DFT results

[r2SCAN-L] Ga4N2PAs (P3m1): cell volume per atom = 16.3 A^3/atom
[r²SCAN] Ti3Al (I4/mmm), on the lattice of Ti3In: room-temperature resistivity = 55.3 μΩ cm [observed: unstrained Ti3Al (P63/mmc): resistivity 118 μΩ cm (295 K)]
[HSE06+D3] ordered SiSe1.5S0.5 (P2_1): maximum zone-centre vibrational frequency of the computational cell = 536.2 cm-1, SiS2–SiSe2 mixing energy (P21/c endmembers as reference) = 3.209 meV per atom
[HISS] Mg2RuIn3 (R-3m): elastic stiffness c33 = 186.2 GPa, elastic stiffness c44 = 56.94 GPa, maximum zone-centre vibrational frequency of the computational cell = 270.5 cm-1, ν (Hill average) = 0.303, polycrystalline longitudinal sound velocity = 4.485 km s⁻¹, transverse sound velocity v_t of the polycrystalline aggregate = 2.383 km s⁻¹
[PBEsol] Mg2LaTaSe6 (R-3): cell volume per atom = 25.4 A^3/atom
[TM] Y4Te3SeS3 (C2): cell volume per atom = 27.7 A^3/atom
[MACE-MPA-0 (machine-learned potential)] Ge5C3 (R3m): Voigt–Reuss–Hill shear modulus = 32.21 GPa, Young's modulus E in the Hill approximation = 83.63 GPa, elastic stiffness c11 = 195.3 GPa, elastic stiffness c12 = 69.18 GPa, elastic stiffness c13 = 23.25 GPa, elastic stiffness c33 = 79.24 GPa
[PET-OMAD-S (machine-learned potential)] MgGeN2 (R-3m), +1.5% biaxial strain in the (10-10) plane: cell volume per atom = 9.7 A^3/atom
[SCAN0] In3PAs2 (Pmm2): calculated minimum direct energy gap = 1.335 eV [observed: In3PAs2 (alloy, F-43m): band gap 0.7 eV (0 K, transmission edge and photoluminescence)]
[HISS+SOC] Ga2Al (C2/m): calculated energy gap = 0.00 eV
[PBEsol] vacancy-ordered double perovskite Cs2PtBr6: lowest ω_opt(Γ) (< 0 if imaginary) = 41.06 cm-1, average lattice thermal conductivity at room temperature = 0.307 W/(m·K), orientation-averaged phonon thermal conductivity at room temperature for isotopically pure material = 0.306 W/(m·K)
[LDA] κ-Co3AlC: enthalpy of formation = -0.33 eV/atom